With PBE+D3, we obtain for Bi2Te3 (dibismuth tritelluride) in R-3m a volume of 34.5 Å³ per atom. Experimentally, it has a volume of 33.95 Å³/atom (diffraction).

Calculations on wurtzite indium monoantimonide (uniaxially strained by +1.5% along [1-100]) with LDA yield a theoretical band gap of 0.00 eV. Measurements on unstrained InSb (F-43m) find a band gap of 0.17 eV (298 K).

Calculations on Ba2ZrSnO6 in P4/mmm (-1.2% equibiaxial strain in (001)) with rigid-ion Morse (force field) yield a volume of 14.2 Å³ per atom.

With MACE-MPA-0 (machine-learned potential), we obtain for LiNbO3 (lithium metaniobate) in P4mm (+1.12% shear, axes [001] and [110]) (remark: without LO-TO splitting) a highest zone-center phonon of 738 cm⁻¹. Measurements on unstrained LiNbO3 (R-3) find a highest zone-centre phonon of 738 cm⁻¹ (powder, Raman scattering).